1. HgSb4S8 [C2/c]: RPBE (remark: it relaxed far from the starting structure) lattice constant a 28.562 Å, lattice constant b 4.957 Å, lattice constant c 30.946 Å, cell angle β 102.64 degrees
2. zinc diarsenide [P2₁/c]: r2SCAN formation energy -0.23 eV per atom; vs experimental value: formation enthalpy -41.8 kJ/mol (single crystal, 298.15 K)
3. NiMn [P4/mmm]: revPBE lattice constant a 2.589 Å, lattice constant c 3.593 Å; vs experimental value: a = 2.61, c = 3.49 Å (diffraction)
4. rhodium silicide [P2₁/c]: r2SCAN0 calculated band gap 0.32 eV
5. marcasite-type ruthenium diarsenide, with r2SCAN cell and atomic positions: QSGW calculated least direct gap 1.28 eV
6. red bronze Mo₃KO₉ [C2/m]: HSEsol calculated least direct gap 1.18 eV
7. mullite-type Ga₄Bi₂O₉: vdW-DF3-opt2 bulk modulus 93 GPa; vs experimental value: bulk modulus 102 GPa (synchrotron powder XRD in diamond anvil cell)
8. mercury(I) chloride [I4/mmm]: HSE06+D3 calculated least direct gap 4.07 eV
9. brownmillerite dicalcium ferrite: PBE0 volume 12.4 Å³ per atom; vs experimental value: volume 12.46 Å³/atom (diffraction)
10. alpha-quartz-type GaAsO4 [P3121]: LDA, Reuss's bound, as under hydrostatic pressure bulk modulus 36 GPa
11. elpasolite cesium silver bismuth bromide: r2SCAN0 lattice constant a 11.327 Å; vs experimental value: a = 11.271 Å (double perovskite)
12. alpha-Sr3(PO4)2 [R-3m]: r2SCAN+D4 formation energy -3.21 eV per atom; vs experimental value: formation enthalpy -3.287 eV/atom (298 K)
13. lithium oxide [Fm3̄m]: BEEF-vdW formation energy -1.91 eV per atom; vs experimental value: formation enthalpy -145 kcal/mol
14. 1T-zirconium diselenide [P3̄m1]: revPBE+D3 lattice constant a 3.708 Å, lattice constant c 5.910 Å; vs experimental value: a = 3.772, c = 6.128 Å (CdI2 type, single crystal)
15. rhombohedral perovskite cesium germanium tribromide: r2SCAN+rVV10 calculated band gap 1.20 eV
16. monazite lanthanum phosphate: r2SCANh (remark: of the electrons alone, at long wavelengths) refractive index 1.79, birefringence 0.0567; vs experimental value: refractive index 1.785 (monazite, at 589 nm, least principal value)
17. C14 Mn₂Ti: RPBE spin moment of Ti 0.13 μB, spin moment of Mn 0.91 μB
18. rock-salt barium selenide: revPBE+D3 highest phonon at Γ with LO-TO splitting 172 cm⁻¹, LO phonon at Γ 172 cm⁻¹; vs experimental value: zone-centre LO phonon 156 cm⁻¹
19. zinc-blende GaP [F-43m], on the r2SCAN structure: G₀W₀@r2SCAN calculated least direct gap 2.91 eV; vs experimental value: smallest direct gap 2.9 eV (extrapolated to 0 K, photoconductivity)
20. 1:2 ordered perovskite barium magnesium tantalate: BLYP formation energy -3.14 eV per atom
21. Ca3Al2Si3O12 [Ia-3d]: MS2 bulk modulus 169 GPa; vs experimental value: bulk modulus 169 GPa (garnet, 298 K, adiabatic)
22. Zn4Si2O7(OH)2·H2O [Imm2]: SCAN lattice constant a 8.395 Å, lattice constant b 10.707 Å, lattice constant c 5.075 Å; vs experimental value: a = 8.367, b = 10.73, c = 5.115 Å (diffraction, on the paper's own axes)
23. Zn₂PN₃ [Cmc2₁], with r2SCAN cell and atomic positions: G₀W₀@HSE06 calculated least direct gap 5.59 eV
24. V₂CAs [P6₃/mmc]: HSE06 magnetic moment 0.00 μB per atom
25. alpha-lithium metaborate: SCAN calculated least direct gap 6.24 eV; vs experimental value: optical gap 7.56 eV (vacuum-UV transmission cutoff)
26. MnWO4 [P2/c]: revPBE isotropic shear modulus 37.4 GPa, isotropic Young's modulus 100 GPa, isotropic Poisson's ratio 0.338, elastic constant C11 168 GPa, elastic constant C12 57.2 GPa, elastic constant C13 84.1 GPa
27. 3R-zirconium dichloride [R3m]: r2SCANh calculated band gap 1.50 eV
28. ZnGdCsTe₃ [Cmcm]: PBE lattice constant a 4.474 Å, lattice constant b 17.351 Å, lattice constant c 11.853 Å; vs experimental value: a = 4.416, b = 16.715, c = 11.699 Å (153 K, X-ray diffraction, on the paper's own axes)
29. AlB2-type tantalum diboride [P6/mmm]: AM05 lattice constant a 3.086 Å, lattice constant c 3.270 Å; vs experimental value: a = 3.088, c = 3.226 Å (hexagonal)
30. cubic zinc sulphide, with r2SCAN cell and atomic positions: PBEsol (remark: on the structure from r²SCAN, of the electrons alone, at long wavelengths) refractive index 2.47, birefringence 0.000; vs experimental value: refractive index 2.37 (sphalerite, at 589 nm, mineral); ZnS (wurtzite, P63mc): size of the birefringence 0.004 (single crystal, at 1400 nm)
31. cubic spinel zinc gallate: PBEsol (remark: the highest of several) LO phonon at Γ 644 cm⁻¹
32. Tl2SnS3 [C2/m]: OFR2 lattice constant a 23.069 Å, lattice constant b 3.842 Å, lattice constant c 7.347 Å, cell angle β 92.32 degrees